First-principles data

InBP₂ (No. 115), (001) in-plane biaxial strain of +1% by HSE06 hybrid DFT -> computed band gap 1.02 eV
cubic Laves phase CaAl₂ by PW91 -> computed band gap 0.00 eV
Al₃B₅N₈ (No. 25), at p = 3 GPa by DFT-LDA -> computed band gap 3.42 eV
ordered InSe₀.₇₅S₀.₂₅ (No. 156), +2% biaxial strain parallel to (0001), zero out-of-plane strain by HSE06 hybrid DFT -> computed band gap 0.87 eV
Eu₂AgCuAs₂ (No. 187) by DFT (PBE) -> computed band gap 0.00 eV
rock-salt ZnO (Fm-3m), +1% biaxial strain in the (001) plane, other dimensions held by GW (G0W0 from PBE) -> computed band gap 1.97 eV; vs observed: unstrained ZnO (hexagonal): band gap 3.3 eV (4 K, direct)
LiZnNbO4 (P4322), on the lattice of LiMnNbO4 by PBE0 -> computed band gap 6.41 eV
ordered Mg₀.₇₅Cd₀.₂₅O (No. 221), (001) in-plane biaxial strain of -2% by GLLB-SC -> computed band gap 2.78 eV
ordered W₀.₅Mo₀.₅S₁.₇₅Se₀.₂₅, free-standing 2D crystal, under an in-plane biaxial strain of +1% by HSE06 hybrid DFT -> computed band gap 2.02 eV
ordered Cd₀.₅Zn₀.₅Br₂, free-standing 2D crystal, keeping the CdZnCl₄ lattice by HSE06 hybrid DFT -> computed band gap 4.63 eV
HfGeSi₄N₈ (No. 6), (001) in-plane biaxial strain of -1.2% by DFT (PBEsol) -> computed band gap 2.69 eV
ordered SrHf₀.₅Zr₀.₅O₃ (No. 123), at p = 2.5 GPa by RPBE -> computed band gap 3.51 eV
RhBi2 (P21/c), +3% biaxial strain in the (001) plane by DFT-LDA -> computed band gap 0.00 eV; vs observed: unstrained RhBi2 (phase not stated): band gap 0 eV (a metal, no gap)
LuGa₃O₆ (No. 8), +2.4% biaxial strain parallel to (010), zero out-of-plane strain by DFT (PBE) -> computed band gap 1.96 eV
Nb3VC2 (P3m1), +1.2% shear strain between [0001] and [11-20] by WC -> computed band gap 0.00 eV
MnSbTe₃ (No. 12) by HSE06 hybrid DFT -> computed band gap 0.00 eV
ScAlN2 (P3m1) by HSE06+D3(BJ) -> computed band gap 4.42 eV
ordered MgSn₀.₅Si₀.₅O₃ (No. 146), (10-10) in-plane biaxial strain of +1.5% by DFT (PBE) -> computed band gap 3.26 eV
M'-YTaO₄, (100) in-plane biaxial strain of +0.5% by TPSS -> computed band gap 4.14 eV; vs observed: YTaO4 (P2/c): optical gap 5.1 eV (at an unstated temperature, from absorption and luminescence, on a powder)
HfSn₃Se₈ (No. 65), at p = 1 GPa by r2SCAN meta-GGA -> computed band gap 0.00 eV
Ta₂MoSi₆ (No. 21) by optB88-vdW -> computed band gap 0.00 eV
BiSbSeTe₂, free-standing 2D crystal by r²SCAN+D3(BJ) -> computed band gap 0.97 eV
Li₂AsCl (No. 187), at p = 2 GPa by DFT-LDA -> computed band gap 0.00 eV
ordered Sc₀.₅In₀.₂₅Al₀.₂₅N (No. 10) by B3LYP -> computed band gap 3.04 eV
ordered In₀.₅GaAl₀.₅O₃ (No. 8) by DFT-LDA -> computed band gap 1.83 eV
ordered MoS₀.₅SeTe₀.₅ (No. 156), +1.5% biaxial strain parallel to (0001), zero out-of-plane strain by GW (G0W0 from LDA) (remark: doubtful) -> computed band gap 0.77 eV
ordered AlSe₀.₅S₀.₅ (No. 31), -0.8% uniaxial deformation along [100] by HSE06@PBE -> computed band gap 2.46 eV
FeNbTe₄ (No. 10), at p = 3 GPa by rev-vdW-DF2 -> computed band gap 0.00 eV
wurtzite CdSe by GW (G0W0 from PBE) -> computed band gap 1.12 eV; vs observed: band gap 1.75 eV (hexagonal, 293 K)
rock-salt LiCl (Fm-3m) by HSE06@PBE -> computed band gap 7.88 eV; vs observed: band gap 9.4 eV
rock-salt YN by SCAN -> computed band gap 0.59 eV; vs observed: band gap 1.5 eV
GeTiO3 (Amm2) by HSE06 hybrid DFT -> computed band gap 3.17 eV